DFT (r2SCAN) run on Mg5Ni3 (space group C2/c) finished: V/N = 16.0 Å^3/atom
DFT (r2SCAN) run on Zr5Mn4Ir (space group P4/mmm) finished: V/N = 18.7 Å^3/atom
DFT (r2SCAN) run on Ba2MgPd3As4 (space group P-4m2) finished: V/N = 21.8 Å^3/atom
DFT (r2SCAN) run on TiNi2P2 (space group P-3m1) finished: V/N = 13.2 Å^3/atom
DFT (r2SCAN) run on Mg6AgAu5 (space group Cmmm) finished: V/N = 17.6 Å^3/atom
DFT (r2SCAN) run on NaBaZr2F11 (space group I41/a) finished: V/N = 13.3 Å^3/atom; vs measured: volume = 13.30 Å³/atom (293 K, diffraction)
DFT (r2SCAN) run on Na3TbEr2S6 (space group C2/m) finished: V/N = 22.4 Å^3/atom
r2SCAN+U run on K3MnBrF6 (space group P4/mbm) finished: V/N = 18.7 Å^3/atom
DFT (r2SCAN) run on Ti5Sn2P2 (space group Cmce) finished: V/N = 17.1 Å^3/atom
r2SCAN+rVV10 run on CoTaTe3 (space group P21/m) finished: V/N = 25.9 Å^3/atom
DFT (r2SCAN) run on SrRhZn4 (space group Pmma) finished: V/N = 19.3 Å^3/atom
DFT (r2SCAN) run on scheelite RbRuO4 finished: V/N = 18.7 Å^3/atom